Task: estimate the PBEsol0 result for GeSe2 in P41212.
Answer: computed direct band gap 3.076 eV
Experimentally, GeSe2 (P21/c) has a band gap of 2.5 eV (crystalline).

Task: estimate the GGA-PBEsol result for CuAgGeS2Te in Cm, monoclinic (-1.5% (010) biaxial strain).
Answer: computed direct band gap 0.213 eV

Task: estimate the GW (G0W0 from r2SCAN) result for ordered W0.25Mo0.75S0.25Se1.75 in P3m1, trigonal (at p = 1.5 GPa).
Answer: computed direct band gap 1.383 eV

Task: estimate the HSE result for ordered Sc0.5Al0.5N in R3m, rhombohedral.
Answer: computed direct band gap 3.935 eV

Task: estimate the r2SCAN0 result for ordered K2NaAs0.5P0.5 in P-6m2, hexagonal.
Answer: computed direct band gap 1.720 eV

Q: What does LDA give for SnBr3 in C2/m?
A: The computed direct band gap is 1.965 eV.

Task: estimate the GGA-PBEsol result for Pb2AlNbO6 in I4/m, tetragonal.
Answer: computed direct band gap 2.606 eV

Q: What does HSE give for HfPtSi in F-43m, cubic?
A: The computed direct band gap is 2.838 eV.

Task: estimate the TASK result for Pb4GeS3Se2 in I4mm, tetragonal (lattice fixed to that of Pb4SnS3Se2).
Answer: computed direct band gap 1.445 eV

Q: What does r2SCAN+D3(BJ) give for HfZrTiS6 in P3m1 (-0.75% uniaxial strain along [11-20])?
A: The computed direct band gap is 0.673 eV.

Q: What does HSE12 give for Hf2N2Se in P63/mmc?
A: The computed direct band gap is 3.114 eV.

Task: estimate the r2SCAN50 result for ordered Cd0.625Hg0.375S in P3m1, trigonal (-3% biaxial strain parallel to (0001), zero out-of-plane strain).
Answer: computed direct band gap 3.771 eV

Task: estimate the HSE06+D3 result for antimonyl chloride in P4/nmm, tetragonal.
Answer: computed direct band gap 3.837 eV

Task: estimate the HSE result for InBNP in R3m, rhombohedral (at p = 15 GPa).
Answer: computed direct band gap 1.158 eV

Q: What does r²SCAN give for KRbLaYTe4 in P2/m, monoclinic (+1.6% biaxial strain parallel to (001), zero out-of-plane strain)?
A: The computed direct band gap is 1.952 eV.

Q: What does evGW@r2SCAN give for delafossite CuInO2 in R-3m (+0.5% uniaxial strain along [0001])?
A: The computed direct band gap is 2.813 eV.

Task: estimate the HSE result for In4Al2AsPSb4 in C2, monoclinic.
Answer: computed direct band gap 0.673 eV

Q: What does r²SCAN give for ordered CuIn0.5Ga0.5Se2 in I-4, tetragonal (uniaxially strained by +1% along [110])?
A: The computed direct band gap is 0.291 eV.

Q: What does HISS give for ordered Mg0.25Hg0.125Zn0.625Se in P3m1, trigonal (lattice fixed to that of Mg2HgZn5S8)?
A: The computed direct band gap is 2.353 eV.

Task: estimate the HSE result for ordered Li0.5Rb0.5NaSe in P4mm, tetragonal.
Answer: computed direct band gap 2.577 eV

Task: estimate the HISS+SOC result for TiPtS3Se in P3m1, trigonal (+1.6% biaxial strain parallel to (0001), zero out-of-plane strain).
Answer: computed direct band gap 0.968 eV

Q: What does HSE give for ordered In0.8Ga0.2P0.6As0.4 in Imm2, orthorhombic (lattice fixed to that of In4GaP3Sb2)?
A: The computed direct band gap is 0.391 eV.

Task: estimate the HISS result for ordered Cd0.6Hg0.4Se0.2Te0.8 in R3m, rhombohedral (-0.8% (10-10) biaxial strain).
Answer: computed direct band gap 0.957 eV, E_strain 0.969 meV/atom and mean in-plane stress σ∥ (positive = tensile) -0.578 GPa

Q: What does HSE give for CaBeAsH in P3m1?
A: The computed direct band gap is 3.069 eV and the mh* (harmonic average over directions) is 0.557 m_e.

Task: estimate the SCAN+rVV10 result for GaAs in P42/mnm (+3.6% biaxial strain in the (001) plane, other dimensions held).
Answer: computed direct band gap 0.199 eV
In the lab, unstrained GaAs (zincblende, F-43m) shows a band gap of 1.4 eV.

Q: What does AM05 give for KRb3Pt2H4 in P-4m2 (-1.6% uniaxial strain along [100])?
A: The computed direct band gap is 1.859 eV.

Q: What does DD-PBE0 give for SiNH6F in R3m, rhombohedral?
A: The computed direct band gap is 9.102 eV.

Q: What does GW (G0W0 from r2SCAN) give for AgAlSe2 in P42/m?
A: The computed direct band gap is 4.374 eV.
In experiments on AgAlSe2 (I-42d), the band gap is 2.55 eV.

Q: What does HSE12s give for PbSn4Te5 in R-3m, rhombohedral?
A: The computed direct band gap is 0.359 eV.

Task: estimate the vdW-DF3-opt2 result for cesium nitrite in Imm2, orthorhombic.
Answer: computed direct band gap 2.535 eV

Q: What does LDA give for NaZnSH in R-3m, rhombohedral?
A: The computed direct band gap is 2.445 eV.

Q: What does HSE give for TiHf2O6 in P-31m, trigonal?
A: The computed direct band gap is 3.815 eV.